{"compound": "Ti2SiGeO8", "space_group": "Imm2", "system": "-1% biaxial strain parallel to (001)", "method": "GGA-PBEsol", "V/N [Å³ per atom]": 9}
{"compound": "niobium molybdenum nitride (NbMoN)", "space_group": "P3m1", "method": "TPSS", "V/N [Å³ per atom]": 13}
{"compound": "HfGeSi2N4O2", "space_group": "P1", "method": "SevenNet-l3i5+D3(BJ) (machine-learned potential)", "V/N [Å³ per atom]": 14}
{"compound": "cobalt aluminum silicide (Co4Al3Si)", "space_group": "R3", "system": "+1.6% biaxial strain parallel to (0001)", "method": "GGA-PBEsol", "remark": "doubtful", "V/N [Å³ per atom]": 12}
{"compound": "BaSrTi2O6", "space_group": "Fm-3m", "method": "MACE-MPA-0+D3(BJ) (machine-learned potential)", "V/N [Å³ per atom]": 12}
{"compound": "SnMgSeTe", "space_group": "P4/mmm", "method": "GGA-PBE", "V/N [Å³ per atom]": 27}
{"compound": "calcium silver gallium antimonide (CaAgGaSb2)", "space_group": "P3m1", "system": "-1% biaxial strain parallel to (0001)", "method": "MACE-MPA-0 (machine-learned potential)", "V/N [Å³ per atom]": 28}
{"compound": "Zn5SSe2Te2", "space_group": "R3m", "system": "+1.2% uniaxial strain parallel to [11-20]", "method": "PET-MAD-S 1.6 (machine-learned potential)", "V/N [Å³ per atom]": 24}
{"compound": "Ga3In2PAs4", "space_group": "R3m", "method": "PET-MAD-S 1.6 (machine-learned potential)", "V/N [Å³ per atom]": 25}
{"compound": "zinc indium selenide (ZnIn2Se4)", "space_group": "Aem2", "system": "+1.2% biaxial strain parallel to (001)", "method": "PET-MAD-S 1.6 (machine-learned potential)", "V/N [Å³ per atom]": 28, "observed": "unstrained ZnIn2Se4 (I-4): volume 26.60 Å³/atom (diffraction)"}
{"compound": "Li6NBr3", "space_group": "Fm-3m", "method": "PBE+D4", "V/N [Å³ per atom]": 18, "observed": "volume 17.59 Å³/atom (diffraction)"}
{"compound": "tantalum niobium oxide (TaNbO5)", "space_group": "Pmn21", "system": "+2.4% biaxial strain parallel to (001)", "method": "PET-MAD-S 1.6 (machine-learned potential)", "V/N [Å³ per atom]": 14}
{"compound": "CuPF4", "space_group": "R-3m", "method": "SevenNet-0 (machine-learned potential)", "V/N [Å³ per atom]": 12}
{"compound": "tantalum niobium nitride (Ta3Nb5N8)", "space_group": "P3m1", "method": "GGA-PBEsol", "V/N [Å³ per atom]": 11}
{"compound": "Ta2Gd2O7Cl2", "space_group": "C2/m", "method": "PBE+U", "V/N [Å³ per atom]": 15}
{"compound": "Fe2CoPd2Ni3", "space_group": "Pmm2", "method": "EAM (force field)", "V/N [Å³ per atom]": 12}